Computed values

| formula | space group | system | theory | volume per atom [A^3/atom] | lab value |
|---|---|---|---|---|---|
| barium aluminum niobate (Ba$_2$AlNbO$_6$) | Fm-3m, no. 225 | +2.4% uniaxial strain along [111] | r2SCAN meta-GGA | 13 | - |
| Ga$_2$ZnCuBa | I-4m2, no. 119 | - | PET-MAD-S 1.6 (machine-learned potential) | 21 | - |
| ZrCuSi2 | P4/nmm | - | optB88-vdW | 16 | - |
| PdHf$_8$ | I4/mmm, no. 139 | - | SG4 | 21 | - |
| dihafnium sulfide (Hf$_2$S) | P6$_3$/mmc, no. 194 | +1.2% biaxial strain in the (10-10) plane | HSE12s+SOC | 20 | - |
| L12 InPt$_3$ | - | +2.4% uniaxial strain along [001] | r2SCAN meta-GGA | 16 | unstrained InPt3 (Pm-3m): volume = 15.86 Å³/atom (diffraction) |
| Sr$_2$AsI | R-3m, no. 166 | +1.5% uniaxial strain along [1-100] | CHGNet 0.3.0+D3(BJ) (machine-learned potential) | 34 | - |
| SiNbC$_2$ | I4$_1$/amd, no. 141 | - | GGA-PBEsol | 10 | - |
| In2AlNSb2 | P3m1 | at 2 GPa | PET-OMat-S (machine-learned potential) | 26 | - |
| LiCsTeBr$_4$Cl$_2$ | C2, no. 5 | - | PET-OMAD-S (machine-learned potential) | 36 | - |
| CuIrLi$_4$ | I422, no. 97 | - | PET-OMat-S (machine-learned potential) | 16 | - |
| Pt2Mo-type VNi2 | Immm | - | HSE12 | 11 | volume = 11.57 Å³/atom (diffraction) |